crystal & space group & case & functional & remark & result & experiment \\
\hline
double perovskite LiSr$_{2}$ReO$_{6}$ & Fm$\bar{3}$m & - & DFT-r2SCAN & - & electron effective mass 0.97 m_0 & - \\
hexagonal AgMnO$_{2}$ & P6$_{3}$/mmc & on the lattice of AgNiO2 & DFT-PBEsol & - & average nearest-neighbor distance 1.970 Å; Mn-site bond length averaged over the 6 nearest neighbours 1.936 Å & - \\
Co3PdSi4 & R3 & - & DFT-PBE & - & electronic density of states near the Fermi level (within about 0.2 eV) 0.434 states/eV per atom & - \\
cubic Ba$_{2}$NiReO$_{6}$ & Fm$\bar{3}$m & - & PBE+U & - & maximum site-projected spin moment 1.820 Bohr magnetons & Ba2NiReO6 (six-layer hexagonal, P3m1): ordered moment = 1.6 μB (for Ni, along c, neutron powder diffraction) \\
rhombohedral Ga$_{5}$PAs$_{4}$ & R3m & - & DFT-PBE & - & lattice constant a 4.031 Å; lattice constant c 49.38 Å; density ρ 4.869 g/cc; average nearest-neighbor distance 2.455 Å & - \\
monoclinic Zn$_{3}$S$_{2}$Se & Cm & Cm order & DFT (LDA) & - & relative energy vs. Imm2 ordering 2.684 meV per atom & - \\
cubic indium suboxide & Pn$\bar{3}$m & - & vdW-DF-cx & - & frequency of the lowest Γ-point optical mode (negative values denote imaginary frequencies) -87.81 cm⁻¹ & - \\
monoclinic scandium tantalate & P2$_{1}$ & on the lattice of YTaO4 & DFT-HSE06 & - & theoretical E$_{g}$ 4.80 eV & - \\
trigonal Zn$_{8}$S$_{7}$Se & P3m1 & +1% uniaxial strain along [0001] & DFT (LDA) & - & lattice constant a 3.756 Å; lattice constant c 24.89 Å; density ρ 4.513 g/cc; average nearest-neighbor distance 2.305 Å; shortest Se–X distance (X in the first shell) 2.366 Å; longest Se bond length in the first coordination shell 2.415 Å & - \\
hexagonal Dy$_{9}$Cr$_{4}$B & P6$_{3}$/mmc & - & DFT-PBE & - & formation energy per atom 0.20 eV atom⁻¹ & - \\
rhombohedral lead metaniobate & R3 & -1% biaxial strain in the (0001) plane & PET-OMAD-S (machine-learned potential) & doubtful & mean atomic volume 13.3 Å3/atom & unstrained PbNb2O6 (R3m): volume = 13.62 Å³/atom (diffraction) \\
rhombohedral CdZnSe$_{2}$ & R3m & - & Stillinger-Weber (force field) & without LO-TO splitting & highest phonon wavenumber at q = 0 (without LO–TO splitting) 318 cm⁻¹ & - \\
MnCoPd3Cu3 & Pmm2 & - & SevenNet-l3i5 (machine-learned potential) & without LO-TO splitting & highest phonon wavenumber at q = 0 (without LO–TO splitting) 223 cm⁻¹ & - \\
O1-nickel dioxide & - & -1% biaxial strain in the (0001) plane & DFT (LDA) & - & mean atomic volume 8.8 Å3/atom & - \\
AgCuCoSn & F-43m & at 2.5 GPa & DFT-r2SCAN & doubtful & total magnetic moment per atom 0.40 μ_B/atom & - \\
orthorhombic indium niobate & Cmmm & - & DFT-PBE & doubtful: it includes the strain energy of another functional's geometry & formation energy per atom -2.10 eV atom⁻¹ & - \\
orthorhombic CrWB$_{2}$ & Amm2 & - & DFT (LDA) & - & formation energy per atom -0.48 eV atom⁻¹ & - \\
NaTlCl3 & Fm-3m & - & DFT-PBEsol & - & frequency of the lowest Γ-point optical mode (negative values denote imaginary frequencies) -91.20 cm⁻¹ & - \\
trigonal praseodymium(III) oxide & P$\bar{3}$m1 & - & DFT (LDA) & - & total magnetic moment per atom 0.80 μ_B/atom & - \\
hexagonal Co$_{4}$InBi & P$\bar{6}$m2 & - & DFT-PBEsol & - & total magnetic moment per atom 0.61 μ_B/atom & - \\
orthorhombic SnSi$_{3}$Ge$_{4}$ & Amm2 & +2.4% biaxial strain in the (010) plane & DFT-PBE & - & lattice constant a 4.164 Å; b 8.063 Å; lattice constant c 11.81 Å; density ρ 4.133 g/cc; average nearest-neighbor distance 2.477 Å; shortest Sn–X distance (X in the first shell) 2.621 Å & - \\
cubic strontium hafnate & Pm$\bar{3}$m & at 20 GPa & DFT-PBEsol & - & theoretical E$_{g}$ 3.83 eV & SrHfO3 (cubic perovskite, Pm-3m) at ambient pressure: band gap = 6.1 eV \\
monoclinic Ge$_{2}$BiSbTeSe$_{4}$ & Cm & - & DFT-PBE & - & shortest Ge–X distance (X in the first shell) 2.553 Å; longest Ge bond length in the first coordination shell 3.140 Å & - \\
orthorhombic MnFePdNi & Pmmm & - & DFT-r2SCAN & - & electronic density of states near the Fermi level (within about 0.2 eV) 0.480 states/eV per atom; ⟨v$_{F}$⟩ 4.880 10⁵ m/s; spin polarisation of the electronic states near the Fermi level -48.00 %; maximum site-projected spin moment 3.964 Bohr magnetons & - \\